Simulation summary

formula, space group, method, remark, magnetic moment [μ_B/atom], experiment
SnBa2Se3F2, No. 62, r2SCAN+rVV10, -, 0.00, -
Zr2BaF10, No. 15, r2SCAN, -, 0.00, -
ThB2C, R-3m, r2SCAN, -, 0.00, -
Be4Te3Se, No. 121, r2SCAN, -, 0.00, -
TaYGe, No. 129, r2SCAN, -, 0.22, -
Sr6Y2Al4O15, P2/c, r2SCAN, -, 0.00, -
LaMnSi2, Cmcm, PBEsol, the magnetic order is undecided, 0.46, "saturation moment per atom 0.45 μB (powder, 4.2 K, magnetisation extrapolated to infinite field)"
Ba2Rb2O3, No. 12, r2SCAN, -, 0.00, -
CoNi3Si4, Pm, r2SCAN, -, 0.00, -
CsBrO4, I41/amd, r2SCAN+rVV10, -, 0.00, -
AlNaK2As2, No. 72, r2SCAN+rVV10, -, 0.00, -
KCaSiO4H, No. 4, r2SCAN+rVV10, -, 0.00, -
CaAuBi, F-43m, r2SCAN, -, 0.00, -
SnGaCuS4, No. 82, r2SCAN+rVV10, -, 0.00, -
Hg2Ge2AsP3, No. 5, r2SCAN, -, 0.00, -
PbO, No. 129, r2SCANh, -, 0.00, -
LuTm3, No. 194, r2SCAN, 4f moments left out, 0.59, -
SmNiO3, Pnma, r2SCAN, 4f moments left out, 0.20, -
SnZn2S4, No. 121, HSE06, -, 0.00, -
chalcopyrite AlGaAs2, -, r2SCAN+rVV10, -, 0.00, -
Ga2AlAsSe3, Cm, r2SCAN+rVV10, -, 0.00, -
CuBa2TeO6, No. 139, r2SCANh, -, 0.00, -
murdochite-type MnNi6O8, No. 225, HSE06, the magnetic order is undecided, 0.20, -
murdochite-type MnMg6O8, -, r2SCAN, -, 0.00, -